Calculated properties

[PBEsol] Ge3Si3N8 [R3]: cell volume per atom = 10.5 Å³ per atom
[PBEsol] AlInScN₃ [C2/m]: cell volume per atom = 10.7 Å³ per atom
[MACE-MPA-0 (machine-learned potential)] GaSbSe₃ [Immm]: cell volume per atom = 24.6 Å³ per atom
[PBE] AlN [F4̄3m], -0.8% isotropic strain within the (001) plane: cell volume per atom = 10.6 Å³ per atom; vs observed: unstrained AlN (P63mc): volume = 10.43 Å³/atom (diffraction)
[PBE] GaN: cell volume per atom = 12.2 Å³ per atom; vs observed: volume = 11.52 Å³/atom (diffraction)
[SevenNet-l3i5 (machine-learned potential)] Zn₄Mg₃S₃Se₄ [Imm2], -1.5% isotropic strain within the (001) plane: cell volume per atom = 23.2 Å³ per atom
[PBE+D3(BJ)] Bi₂Te₃ [R3̄m], -1.5% isotropic strain within the (0001) plane: cell volume per atom = 33.0 Å³ per atom; vs observed: unstrained Bi2Te3 (R-3m): volume = 33.87 Å³/atom (diffraction)
[PBEsol] ordered PtNiSi₀.₅Ge₁.₅ [Pm], +1.5% isotropic strain within the (001) plane: cell volume per atom = 14.5 Å³ per atom
[MACE-MPA-0 (machine-learned potential)] ordered TiSi₀.₅Ge₁.₅ [C222₁]: cell volume per atom = 15.5 Å³ per atom
[LDA] L12 Cu₃Pd: cell volume per atom = 11.7 Å³ per atom; vs observed: volume = 12.56 Å³/atom (diffraction)
[EAM (force field)] α-Ta: cell volume per atom = 18.0 Å³ per atom; vs observed: volume = 18.06 Å³/atom (diffraction)
[r2SCAN+D3(BJ)] HCl [I4mm], at p = 3 GPa: cell volume per atom = 15.3 Å³ per atom; vs observed: HCl (Cmc21) at ambient pressure: volume = 19.77 Å³/atom (diffraction)
[PBE] AlLa₃Ge [Pm3̄m]: cell volume per atom = 37.5 Å³ per atom
[r2SCAN] NaCl-type SnSe, uniaxial [001] strain of +0.75%: cell volume per atom = 27.4 Å³ per atom; vs observed: unstrained SnSe (Fm-3m): volume = 27.27 Å³/atom (diffraction)
[PBE] NbVC₂ [Fd3̄m]: cell volume per atom = 10.2 Å³ per atom
[MACE-MPA-0 (machine-learned potential)] antifluorite Mg2Sn [Fm-3m], at 1 GPa: cell volume per atom = 25.4 Å³ per atom; vs observed: Mg2Sn (Fm-3m) at ambient pressure: volume = 25.80 Å³/atom (diffraction)